r²SCAN predicts that Au2O3 [Fdd2] has a m_e* of 0.90 m_0.
HSE predicts that a neutral O vacancy (4-fold site) in BaSrAl4O8 [P-31m] (42-atom cell) has an average outward displacement of the defect's nearest neighbors of -0.106 Å and a maximum host-atom displacement of 0.126 Å.
HSE gives a (110) slab of Pd2ScY [Fm-3m] (7.1 Å film) a calculated band gap of 0.0 eV.
SG4 gives Sc4Cu5Ag [Amm2] an average DOS within approximately ±0.4 eV of the Fermi level of 0.657 states/eV per atom and an excess enthalpy over a mechanical mixture of I4/mmm Sc2Ag3 and I4/mmm Sc2Cu3 of 17.09 meV atom⁻¹.
PET-MAD-S 1.6 (machine-learned potential) gives a (010) slab of CuGaZn3 [Cmcm] (5.7 Å film) a γ_surf of 1.0 J m-2.
Measurements on undoped Sr3Ti2O7 (I4/mmm) find a band gap of 3.44 eV (powder, 295 K, diffuse reflectance). HSE gives Ir substituting for Sr (9-fold site) in Ruddlesden–Popper Sr3Ti2O7 [I4/mmm] (1 in 12) a calculated largest E_g near the Fermi energy of 2.337 eV, a calculated highest occupied to lowest unoccupied eigenvalue gap of 2.337 eV, a cell spin magnetic moment of 1 Bohr magnetons and a maximum site-projected spin moment of 0.567 Bohr magnetons.
r²SCAN predicts that the Va_C^× defect in CHf6N5 [R-3] (48-atom cell) has an average outward displacement of the defect's nearest neighbors of 0.041 Å and a maximum host-atom displacement of 0.099 Å.
AM05 gives Rh3CuAl2 [P4/mmm] an average DOS within approximately ±0.4 eV of the Fermi level of 0.606 states/eV per atom.
HSE gives Ca3Hg2As4 [C2/m] a formation energy per atom of -0.8 eV atom⁻¹.
SevenNet-0 (machine-learned potential) predicts that a (001) slab of Au8Hf2Zn [Immm] (19.0 Å film) has a γ_surf of 1.1 J m-2.
HISS gives the Cr_Ge defect in Cu2GeTe4Zn [I-4] (1 in 4) (remark: doubtful: the moment doesn't fit the electron count, so bands are partly filled on this k-mesh) a calculated highest occupied to lowest unoccupied eigenvalue gap of 0.000 eV, a cell spin magnetic moment of 2.75 Bohr magnetons and a maximum site-projected spin moment of 3.622 Bohr magnetons.
GGA-PBEsol gives the Bi_Ge defect in Ge2Pd3Pt [C2/c] (1 in 8) a lattice parameter a of 7.627 Å, a unit-cell parameter b of 12.75 Å, a lattice constant c of 5.469 Å, a mean dopant-site bond length (CN = 9) of 2.856 Å and a change in average atomic volume of 2.380 %.
PET-MAD-S 1.6 (machine-learned potential) gives Hg4SSe3Te2Zn2 [Cm] a formation energy per atom of -0.4 eV atom⁻¹.
r2SCAN+D3(BJ) gives a (10-10) slab of V2W [P-3m1] (11.0 Å film) an average DOS within approximately ±0.2 eV of the Fermi level of 1.204 states/eV per atom.
GGA-PBEsol predicts that a (110) slab of ScZn2Zr [P4/mmm] (9.2 Å film) has a γ_surf of 1.6 J m-2.
EAM (force field) gives CoPdNi2 [R3m] a bulk modulus K of 151 GPa.
LDA gives the O_i^× defect in C3TaTiV [P3m1] (24-atom cell) an average DOS within approximately ±0.4 eV of the Fermi level of 0.328 states/eV per atom.
HSE gives Co substituting for Cd in Cd2SnO4 [Pbam] (1 in 8) (remark: doubtful: it includes the strain energy of another functional's geometry) a substitution energy of -0.4 eV.
rev-vdW-DF2 predicts that AgHg2AlTe4 [I-42m] (remark: doubtful: it includes the strain energy of another functional's geometry) has a formation energy per atom of -0.3 eV atom⁻¹.
r2SCAN+D3(BJ) predicts that Br6Mg2Ni [C2/m] has a maximum site-projected spin moment of 1.552 Bohr magnetons.
HSE predicts that a (010) slab of NbTa4Ti2 [P-1] (12.2 Å film) has a work function φ of 4.0 eV.
r²SCAN gives Cd substituting for Sn in Ta3Sn [Pm-3n] (12.5% Cd) an average DOS within approximately ±0.4 eV of the Fermi level of 0.982 states/eV per atom.
r2SCAN+rVV10 predicts that NiScTi [Pnma] has a formation energy per atom of -0.4 eV atom⁻¹.
HSE gives the P_In^× defect (site 5 of 7) in As4In7N2P [Imm2] (28-atom cell) a calculated highest occupied to lowest unoccupied eigenvalue gap of 0.000 eV.
OFR2 predicts that the Se_N defect in ordered Hf0.5Ti0.5N [R-3m] (1 in 14) has a substitution energy of 4.7 eV.
WC gives a (010) slab of Rb2Se5 [C2/m] (17.0 Å film) a γ_surf of 0.3 J m-2.
SevenNet-l3i5 (machine-learned potential) gives a (010) slab of ClHNiO [R3m] (9.7 Å film) a γ_surf of 0.4 J m-2.
r²SCAN gives BaCuIrRh [R3m] an average DOS within approximately ±0.4 eV of the Fermi level of 0.594 states/eV per atom, a DOS spin polarization near E_F of -39.75 % and a maximum site-projected spin moment of 0.590 Bohr magnetons.
r²SCAN gives Ca6FNSn2 [Fm-3m] a lattice parameter a of 9.780 Å.
HSE predicts that the Sb_Bi defect in BiCu2InSe4 [I-42m] (1 in 4) has a substitution energy of 0.6 eV.
r²SCAN gives the Va_In^× defect (6-fold site) in Au3In2Pt [C2/m] (36-atom cell, from the pure elements) (remark: doubtful: it includes the strain energy of another functional's geometry) a defect formation enthalpy ΔH_f of 1.3 eV.
r²SCAN gives a neutral Sb-on-Ga antisite (site 3 of 6) in Ga6PAs4Sb [Pmm2] (24-atom cell, from the pure elements) (remark: doubtful) a defect formation enthalpy ΔH_f of 2.6 eV.